rhombohedral CS14 (space group R-3m, no. 166) (P = 4.5 GPa) was studied in r2SCAN+D3(BJ) (remark: without LO-TO splitting), where its highest optical phonon frequency at Γ equals 1553 cm-1.
trigonal CaZn2P2 (space group P-3m1, no. 164) (+3% uniaxial deformation along [11-20]) was studied in PBEsol (remark: without LO-TO splitting), where its highest optical phonon frequency at Γ equals 297 cm-1.
Within r2SCAN+D3(BJ), orthorhombic SO2 (sulfur dioxide) (space group P212121, no. 19) ([001], [010] shear strain component = +3%) (remark: without LO-TO splitting) is found to have a highest optical phonon frequency at Γ of 1335 cm-1. As measured, unstrained SO2 (Aea2) has a highest zone-centre phonon of 1322 cm⁻¹ (infrared absorption).
hexagonal AlIn2GaO6 (space group P-6m2, no. 187) was studied in PBEsol (remark: without LO-TO splitting), where its highest optical phonon frequency at Γ equals 715 cm-1.
Within PET-OMat-S (machine-learned potential), Rb2AuCl (space group R3m) (remark: without LO-TO splitting) is found to have a highest optical phonon frequency at Γ of 107 cm-1.
tetragonal Ir3Si2Al (space group P4/mmm, no. 123) was studied in PBEsol (remark: without LO-TO splitting), where its highest optical phonon frequency at Γ equals 441 cm-1.
monoclinic CsH2N (space group Cm, no. 8) (biaxially strained by +1% in the (100) plane) was studied in vdW-DF2 (remark: without LO-TO splitting), where its highest optical phonon frequency at Γ equals 3294 cm-1.
tetragonal Mg2AuSn (space group P4/mmm, no. 123) was studied in HSE06 (remark: without LO-TO splitting), where its highest optical phonon frequency at Γ equals 248 cm-1.
BaTeBr (space group Immm) was studied in optPBE-vdW (remark: without LO-TO splitting), where its highest optical phonon frequency at Γ equals 168 cm-1.
NiCo2In3 (space group P4/mmm) was studied in HSE06 (remark: doubtful; without LO-TO splitting), where its highest optical phonon frequency at Γ equals 174 cm-1.
Sr2CaNi3Si6 (space group C2/m) was studied in r2SCAN (remark: without LO-TO splitting), where its highest optical phonon frequency at Γ equals 364 cm-1.
Within PBEsol, trigonal ScMoSnN (space group P-3m1, no. 164) (remark: without LO-TO splitting) is found to have a highest optical phonon frequency at Γ of 493 cm-1.
Within HSE06, tetragonal NaAuF4 (sodium tetrafluoroaurate) (space group I4/mcm, no. 140) (remark: without LO-TO splitting) is found to have a highest optical phonon frequency at Γ of 596 cm-1.
Within PET-MAD-S 1.6 (machine-learned potential), SrPb4 (space group I4/mmm) (remark: without LO-TO splitting) is found to have a highest optical phonon frequency at Γ of 86 cm-1.
rhombohedral MgIn2SnO6 (space group R3, no. 146) (+1% [1-100] uniaxial strain, lateral dimensions fixed) was studied in r2SCAN (remark: without LO-TO splitting), where its highest optical phonon frequency at Γ equals 626 cm-1.
Within r2SCAN, orthorhombic ZrSiGe2O8 (space group Immm, no. 71) (P = 5 GPa) (remark: without LO-TO splitting) is found to have a highest optical phonon frequency at Γ of 918 cm-1.
Within PET-OMat-S (machine-learned potential), ZrHfRu (space group I4mm) (remark: without LO-TO splitting) is found to have a highest optical phonon frequency at Γ of 211 cm-1.
Within r2SCAN+D3(BJ), trigonal InSnTe3 (space group P-31m, no. 162) (remark: without LO-TO splitting) is found to have a highest optical phonon frequency at Γ of 206 cm-1.
Within r2SCAN, tetragonal Y2GeMoO8 (space group I-4, no. 82) (remark: without LO-TO splitting) is found to have a highest optical phonon frequency at Γ of 882 cm-1.
Within PET-OMAD-S (machine-learned potential), TaAlW2 (space group Fm-3m) (remark: without LO-TO splitting) is found to have a highest optical phonon frequency at Γ of 311 cm-1.
CoPt2Al4 (space group R-3m) (+2.4% biaxial strain in the (0001) plane, other dimensions held) was studied in MACE-MPA-0 (machine-learned potential) (remark: without LO-TO splitting), where its highest optical phonon frequency at Γ equals 304 cm-1.
tetragonal Al3AsSb2 (space group I-4m2, no. 119) was studied in PBEsol (remark: without LO-TO splitting), where its highest optical phonon frequency at Γ equals 349 cm-1.
BSi2As (space group I-42d) (+0.75% biaxial strain in the (001) plane) was studied in r2SCAN (remark: without LO-TO splitting), where its highest optical phonon frequency at Γ equals 745 cm-1.
trigonal Sn6STe5 (space group P-3m1, no. 164) (P = 1 GPa) was studied in SG4 (remark: without LO-TO splitting), where its highest optical phonon frequency at Γ equals 190 cm-1.